Computed values

the Boltzmann equation for a metal (r2SCAN, scaled by Ziman's formula, with PBEsol's spin-orbit correction) run on La3PbC (Pm-3m) finished: phonon-limited resistivity at 77 K from the Ziman formula (r2SCAN, including any spin-orbit correction) = 18.07 μΩ cm
HSE run on tetragonal BeCdSi2P4 (I-4) finished: calculated minimum direct band gap = 2.07 eV
r²SCAN run on orthorhombic PrBO3 (211) surface (Pnma) finished: surface energy γ = 0.97 J/m2
r²SCAN run on hexagonal Lu3Al (20-21) surface (P63/mmc) finished: vacuum work function = 3.48 eV
r²SCAN run on orthorhombic Fe4Ni (Fmmm) finished: calculated bandgap energy = 0.00 eV
r²SCAN run on CaZnSi2O6 clinopyroxene finished: K0 = 118 GPa; vs measured: bulk modulus = 109.6 GPa (single crystal, high-pressure single-crystal X-ray diffraction)
r²SCAN run on monoclinic ordered Sr0.75Ca0.25TiO3 (C2) finished: ΔEf = -3.44 eV/atom
r²SCAN run on SrSi2 (P-3m1) finished: density = 3.40 g/cc, energy above the convex hull of competing phases = 5 meV/atom, cohesive energy = 4.13 eV/atom, N(EF) = 0.17 per eV per atom; vs measured: SrSi2 (phase not stated): density = 3.35 g/cm³ (cubic)
HSE run on hexagonal LaHTe (P-6m2) finished: calculated bandgap energy = 2.46 eV
r2SCAN, on the structure from HSE06, of the electrons alone, at long wavelengths run on orthorhombic Dy2TeS2 (Pnma) finished: n_r2SCAN = 2.975, birefringence calculated with r²SCAN = 0.206
r²SCAN run on tetragonal Hf4TaN4 (I4/m) finished: ΔEf = -1.63 eV/atom
r²SCAN run on hexagonal SrGaGe (P63/mmc) finished: Fermi velocity (RMS average) = 4.76 10⁵ m/s, plasma frequency along the a axis = 2.44 eV, ωp,b = 2.44 eV, c-axis plasma energy ħω_p = 3.47 eV
Boltzmann equation in r2SCAN+U, with Ga's mass set to 52 run on CoGa2O4 (Fd-3m), temperature: 300, mass of: Ga, mass: 52.0 finished: mean phonon Γ/ω at 300 K (r2SCAN+U BTE, atomic mass of one species altered) = 1.44 %, relative coherence contribution to the lattice thermal conductivity at 300 K (BTE, r2SCAN+U, mass of one element modified) = 3.77 %, 4ph share of the total scattering rate of heat-carrying phonons at 300 K (r2SCAN+U phonon BTE, mass substitution on one element) = 3.3 %, mean free path above which phonons carry half of the heat at 300 K (Boltzmann transport equation, r²SCAN+U, altered mass for one element) = 139.1 nm
r²SCAN run on orthorhombic NbCuAl (Amm2) finished: volume per atom = 14.5 A^3/atom
B3LYP run on tetragonal ordered Mg0.5Cd0.25Zn0.25O (I-42m) finished: calculated minimum direct band gap = 3.32 eV, calculated fundamental gap including spin–orbit effects = 3.32 eV, density = 4.60 g/cc, energy above the convex hull of competing phases = 42 meV/atom
r²SCAN run on LiBeAs (P4/nmm) finished: net magnetic moment μ = 0.00 μB per atom
HSE run on rhombohedral Cu3Mg2SbO6 (R-3c) finished: calculated minimum direct band gap = 2.53 eV, density = 5.30 g/cc, energy above the convex hull of competing phases = -46 meV/atom
r2SCAN+U+rVV10 run on rock-salt MgO finished: calculated minimum direct band gap = 5.70 eV; vs measured: band gap = 7.67 eV (rocksalt, direct)
r²SCAN run on trigonal SrGeTeO6 (P312) finished: lattice thermal conductivity along the a axis at 300 K from the Boltzmann transport equation with r2SCAN = 12.37 W/mK, lattice thermal conductivity along the b axis at 300 K (BTE, r2SCAN) = 12.37 W/mK, κL,c(300 K) from DFT (r2SCAN) + phonon BTE = 5.71 W/mK, Λ50 at 300 K (phonon BTE, r2SCAN) = 34.8 nm, lattice contribution to the thermal conductivity at 300 K (directional average, single isotope per element, r2SCAN + BTE) = 10.33 W/mK, four-phonon scattering fraction for heat-carrying modes at 300 K from the Boltzmann transport equation with r2SCAN = 4.6 %
r2SCAN with the coupling to phonons run on tetragonal LuMgPb (I4/mmm) finished: electronic heat capacity coefficient γel (r2SCAN functional) = 2.30 mJ/(mol K²)
r2SCAN+rVV10 run on tetragonal TmAsSe (P4/nmm) finished: ΔEf = -1.65 eV/atom
r2SCAN+rVV10 run on monoclinic K3SbO4 (P2/c) finished: net magnetic moment μ = 0.00 μB per atom
HSE run on monoclinic Ag2MgSiTeS3 (Cm) finished: calculated bandgap energy = 1.89 eV
r2SCAN+rVV10 run on rhombohedral Pr6MoO12 (R-3) finished: density = 6.42 g/cc, energy above the convex hull of competing phases = 13 meV/atom